Computed values

compound; symmetry; system; theory; remark; result; experimental value
Sr6As3P; Cm; -; N12; -; computed E_gap 0.49 eV; -
zirconium pentatelluride; Cmcm; Pd atom occupying a Zr lattice site (Pd_Zr), 1 in 6; MACE-MPA-0 (machine-learned potential); doubtful: it includes the strain energy of another functional's geometry; ΔE_sub 3.18 eV; -
Sr4SnSiO8; F222; -; DFT-HSE06; doubtful: it includes the strain energy of another functional's geometry; ΔH_mix relative to Sr2SiO4 (Fddd) and Sr2SnO4 (Fddd) 22.11 meV per atom; -
MgTiNi2Sb2; I-42d; Cu atom occupying a Ni lattice site (Cu_Ni), 1 in 8; BEEF-vdW; -; "computed largest energy gap near the Fermi level 0.301 eV; computed gap between the highest occupied and lowest unoccupied levels 0.000 eV"; undoped MgTiNi2Sb2 (alloy, F-43m): band gap = 0.22 eV (thermal activation of electrical conductivity)
TlO3Cl; R3m; (11-20) face, 8.9 Å film; DFT (LDA); -; IP 6.88 eV; -
ZrMo3S7Cl; P1; middle pair; rVV10; -; "DOS near EF (about ±0.4 eV) 0.204 states/eV per atom; binding energy Eb of the defect pair (negative for attraction) 0.433 eV"; -
Ca3YZr2N6; C2/m; (010) face, 10.0 Å film; HISS; -; work function 4.18 eV; -
NiSbAs; Pmn21; -; PBEsol+DMFT; -; "largest paramagnetic-state d-shell local moment at long times 0.046 μB; maximum short-time (τ = 0) d-shell moment 1.003 μB"; -
iron monoboride; Cmcm; Sc atom occupying a Fe lattice site (Sc_Fe), 1 in 12; SevenNet-l3i5 (machine-learned potential); -; ΔE_sub 0.49 eV; -
theta-aluminum(III) oxide; -; P atom occupying an O lattice site (P_O) (site 1 of 3), 1 in 36; DFT-HSE06; -; "lattice parameter along the a axis 11.80 Å; b lattice parameter 2.918 Å; lattice constant c 5.736 Å; average of the 3 shortest interatomic distances from the doping site 2.320 Å; volume change per atom 2.333 %"; -
Sr3Au2Ga4; C2/m; -; MACE-MPA-0 (machine-learned potential); -; "shear modulus (VRH average) 22.77 GPa; VRH Young's modulus 57.31 GPa; polycrystalline Poisson's ratio ν (Hill average) 0.258; isotropic aggregate VP 3.177 km s⁻¹; shear sound speed (polycrystalline) 1.814 km s⁻¹; ΘD (elastic) 205.4 K"; -
monoclinic wolframite scandium orthoniobate; -; (010) face, 17.0 Å film; mBEEF; -; CBM depth below vacuum 3.38 eV; -
TiWRu3Co3; P-4m2; neutral Co-on-Ru antisite (next to 6 Co, 2 Ru, 2 Ti and 2 W), 32-atom cell, from the pure elements; DFT-HSE06; doubtful: it includes the strain energy of another functional's geometry; E_f 0.85 eV; -
SrMgSn; Pnma; (001) face, 13.1 Å film; DFT-HSE06; -; IP 2.50 eV; -
In7GaSe4S4; P1; -; rVV10; -; "lattice parameter along the a axis 3.985 Å; b lattice parameter 6.920 Å; lattice constant c 17.00 Å"; -
In5AlP6; C2; Sn atom occupying a P lattice site (Sn_P) (site 3 of 3), 1 in 18; DFT-HSE06; -; "computed largest energy gap near the Fermi level 1.167 eV; computed gap between the highest occupied and lowest unoccupied levels 0.000 eV"; -